Simulation summary

Formula & Symmetry & System & Functional & Volume [Å³ per atom] & measured \\
\hline
potassium azide & R$\bar{3}$m & - & PBEsol & 20.2 & KN3 (I4/mcm): volume 16.62 Å³/atom (diffraction) \\
beryllium telluride & F$\bar{4}$3m & under 6 GPa pressure & GFN1-xTB (tight binding) & 20.2 & - \\
Föppl-structure dilithium peroxide & - & under 3 GPa pressure & BLYP+D3(BJ) & 7.6 & LiO (P63/mmc) at ambient pressure: volume 8.37 Å³/atom (diffraction) \\
MgCdTe2 & P3m1 & - & PBE & 35.2 & - \\
monoclinic ZrO2 & P21/c & at 3 GPa & PBE & 11.7 & ZrO2 (P21/c) at ambient pressure: volume 11.73 Å³/atom (298 K, diffraction) \\
hcp zirconium & - & - & PBEsol & 22.5 & volume 23.28 Å³/atom (diffraction) \\
Ca2NH & R-3m & - & LDA & 15.0 & Ca2NH (Fd-3m): volume 16.28 Å³/atom (293 K, diffraction) \\
zinc blende beryllium monosulfide & - & under 9 GPa pressure & PBEsol & 13.2 & - \\